Simulation summary

Calculations on Ba4SrSn3O12 (Im-3m) with r²SCAN yield an elastic constant C11 of 229 GPa, an elastic constant C12 of 59.1 GPa and an elastic constant C44 of 41.5 GPa.
Calculations on CaCu2O2 (I41/amd) with HSE yield a computed Eg^dir of 2.75 eV and a computed band gap with SOC of 2.73 eV.
Calculations on CsCl-type RbI (Pm-3m) with r2SCAN+rVV10 yield a linear pressure coefficient of Eg of 213 meV/GPa, a computed ∂Eg/∂(ln V) of -3.33 eV, a computed hydrostatic deformation potential of the lowest direct gap (dE/d ln V) of -3.57 eV and a bulk modulus under hydrostatic loading of 15.6 GPa. As measured, RbI (Pm-3m) has a bulk modulus of 13.7 GPa (extrapolated to zero pressure, where this structure is unstable, at 300 K, by x-ray diffraction under compression, on a polycrystal). As measured, RbI (NaCl structure, Fm-3m) has a pressure slope of the gap of 197 meV/GPa (from exciton energy shift).
With r2SCAN+U, we obtain for CsCaPuBr6 (P-31c) an average volume per atom of 43.5 Å^3/atom.
With r²SCAN, we obtain for Ba3In3Ga8 (Immm) a real part of the relative permittivity at 633 nm of -6.4 and an Im(ε) at 633 nm of 23.
With r2SCAN+rVV10, we obtain for C8H7BrN4 (Pca21) an electron band mass of 6.20 m_e.
With r2SCAN+rVV10, we obtain for Ba3Tl4Sb4 (Immm) an E_form of -0.70 eV/atom.
With r²SCAN, we obtain for YTa3C4 (Cmmm) a real part of the relative permittivity at 633 nm of 2.4 and an Im(ε) at 633 nm of 7.0.